Computed values

| Formula | Symmetry | Case | lab value | Theory | Remark | Result |
|---|---|---|---|---|---|---|
| hemimorphite (Zn$_4$Si$_2$O$_7$(OH)$_2$·H$_2$O) | - | - | a = 8.37, b = 10.722, c = 5.118 Å (orthorhombic hemimorphite, single crystal, single-crystal X-ray diffraction, on the paper's own axes) | optB86b-vdW | - | unit-cell edge length a 8.460 angstrom; b-axis length 10.772 angstrom; lattice constant c 5.109 angstrom |
| NaCl-type SrO | - | - | zone-centre TO phonon = 227 cm⁻¹ | vdW-DF3-opt2 | - | TO phonon wavenumber at the Brillouin zone centre 213 1/cm |
| 1T-NiTe$_2$ | - | - | volume = 22.94 Å³/atom (diffraction) | r²SCAN+rVV10 | - | volume per atom 22.6 Å^3/atom |
| YNi$_2$B$_2$C | I4/mmm, no. 139 | - | Debye temperature = 489 K (calorimetric, specific heat) | r2SCAN meta-GGA | - | v$_L$ 7.01 km s⁻¹; transverse sound velocity v$_t$ 3.64 km s⁻¹; Θ$_D$ 545 K |
| LaRhO$_3$ | Pnma, no. 62 | - | a = 3.94 Å (perovskite, only a listed, on the paper's own axes) | HSE06+D3 | - | unit-cell edge length a 5.653 angstrom; b-axis length 7.813 angstrom; lattice constant c 5.456 angstrom |
| ThOS | P4/nmm, no. 129 | at the r²SCAN equilibrium geometry | optical gap = 2.22 eV (at an unstated temperature, by optical absorption, on a single crystal) | B3LYP | - | calculated direct band gap 2.61 eV |
| BaGa$_4$Se$_7$ | Pc, no. 7 | - | a = 7.625, b = 6.511, c = 14.702 Å (X-ray diffraction, on the paper's own axes) | LAK | - | unit-cell edge length a 7.803 angstrom; b-axis length 6.684 angstrom; lattice constant c 15.109 angstrom; lattice angle β 120.96 degrees |
| Ruddlesden-Popper Ba$_3$Zr$_2$S$_7$ | P4$_2$/mnm, no. 136 | - | volume = 26.32 Å³/atom (153 K, diffraction) | PBE+D3 | - | volume per atom 26.2 Å^3/atom |
| orthorhombic GdFeO3 | Pnma | - | a = 5.598, b = 7.671, c = 5.352 Å (295 K, powder XRD, on the paper's own axes) | revPBE | - | unit-cell edge length a 5.709 angstrom; b-axis length 7.765 angstrom; lattice constant c 5.391 angstrom |
| RbFeMo$_2$O$_8$ | P-3m1, no. 164 | - | - | r²SCAN+D3 | D3 may have made this false; with HSE06's ε∞ | highest Γ phonon frequency (with NAC) 972 1/cm |
| wurtzite CuH | - | - | - | vdW-DF2 | - | elastic stiffness coefficient c$_{33}$ 108 GPa; elastic stiffness coefficient c$_{44}$ 24.1 GPa; elastic stiffness coefficient c$_{66}$ 23.5 GPa |
| rock-salt MnO | - | - | zone-centre LO phonon = 552 cm⁻¹ (infrared reflectivity oscillator fit) | HSEsol | - | highest Γ phonon frequency (with NAC) 549 1/cm; longitudinal optical phonon frequency at the Γ point 549 1/cm |
| face-centered cubic Pd | - | - | longitudinal speed of sound = 4540 m/s, or 4.54 km/s (fcc, 293 K), transverse speed of sound = 1900 m/s (fcc), Debye temperature = 273 K | MS2 | - | v$_L$ 4.89 km s⁻¹; transverse sound velocity v$_t$ 2.32 km s⁻¹; Θ$_D$ 315 K |
| α-CoI$_2$ | - | - | a = 3.96 Å | vdW-DF2 | - | unit-cell edge length a 4.196 angstrom; lattice constant c 6.765 angstrom |
| C14 Laves phase NbFe$_2$ | P6$_3$/mmc, no. 194 | - | formation enthalpy = -11.1 kcal/mol (298 K) | r2SCAN meta-GGA | - | formation energy from the elements -0.03 eV/atom |
| stibnite-type Bi$_2$S$_3$ | - | - | volume = 24.91 Å³/atom (diffraction) | optB86b-vdW | - | volume per atom 24.9 Å^3/atom |
| BaHgS2 | Pmc21 | - | - | HSE06+D3 | - | formation energy from the elements -1.42 eV/atom |
| B1 RbI | - | - | Debye temperature = 119 K | r²SCANh | - | Θ$_D$ 113 K |
| braunite (Mn$_7$SiO$_{12}$) | - | - | formation enthalpy = -4261 kJ/mol (braunite, powder, 298.15 K, phase equilibrium with third-law analysis) | r²SCAN+rVV10 | - | formation energy from the elements -2.28 eV/atom |
| LiYbW$_2$O$_8$ | P2/c, no. 13 | - | volume = 11.82 Å³/atom (diffraction) | r2SCAN meta-GGA | - | volume per atom 11.9 Å^3/atom |
| TbB$_4$ | P4/mbm, no. 127 | - | - | HSE06 hybrid DFT | - | elastic stiffness coefficient c$_{33}$ 461 GPa; elastic stiffness coefficient c$_{44}$ 119 GPa; elastic stiffness coefficient c$_{66}$ 142 GPa |
| FeAl$_2$O$_4$ spinel | - | - | shear modulus = 84.5 GPa (single crystal, MHz ultrasonics), Poisson's ratio = 0.324 (spinel, 298 K, Hill average from single-crystal constants, ultrasonic pulse) | r²SCAN+U | - | isotropic shear modulus 85.9 GPa; aggregate Young's modulus 226 GPa; polycrystalline Poisson's ratio ν 0.317 |
| IrSe$_2$ | Pnma, no. 62 | - | a = 20.94, b = 3.74, c = 5.93 Å (diffraction, on the paper's own axes) | PBE0 | - | unit-cell edge length a 20.945 angstrom; b-axis length 3.754 angstrom; lattice constant c 5.949 angstrom |
| Ir3Ge7-type Mo$_3$Sb$_7$ | - | - | - | BLYP | - | net magnetization 0.00 μB per atom |
| chalcopyrite CuInSe$_2$ | - | - | a = 5.8, c = 11.5 Å (chalcopyrite) | HSE06 hybrid DFT | - | unit-cell edge length a 5.827 angstrom; lattice constant c 11.725 angstrom |
| Co3O4 | Fd-3m | - | formation enthalpy = -891 kJ/mol | DFT-LDA | - | formation energy from the elements -1.29 eV/atom |
| cristobalite-type BPO$_4$ | I-4, no. 82 | - | volume = 10.38 Å³/atom (diffraction) | r²SCAN+rVV10 | - | volume per atom 10.3 Å^3/atom |
| Cu$_2$ZnGeSe$_4$ | I-4, no. 82 | - | - | RPBE | - | formation energy from the elements -0.33 eV/atom |
| Ti$_2$SnC MAX phase | - | - | - | DFT-LDA | - | elastic stiffness coefficient c$_{33}$ 293 GPa; elastic stiffness coefficient c$_{44}$ 112 GPa; elastic stiffness coefficient c$_{66}$ 101 GPa |
| Ta$_2$NiS$_5$ | Cmcm, no. 63 | geometry optimized at the r²SCAN+rVV10 level | band gap = 0.3 eV (single crystal, 15 K, electronic Raman scattering) | HSE06 hybrid DFT | - | calculated bandgap energy 0.43 eV |
| Nb$_4$AlC$_3$ | P6$_3$/mmc, no. 194 | - | shear modulus = 127 GPa (413 MAX phase), Young's modulus = 306 GPa (413 MAX phase), Poisson's ratio = 0.2 (413 MAX phase) | r²SCAN0 | - | isotropic shear modulus 166 GPa; aggregate Young's modulus 406 GPa; polycrystalline Poisson's ratio ν 0.222; elastic stiffness coefficient c$_{11}$ 478 GPa; elastic stiffness coefficient c$_{12}$ 131 GPa; elastic stiffness coefficient c$_{13}$ 151 GPa |
| Li2ZnGe | F-43m | on the r2SCAN structure | - | G₀W₀@r²SCAN | - | calculated bandgap energy 0.41 eV |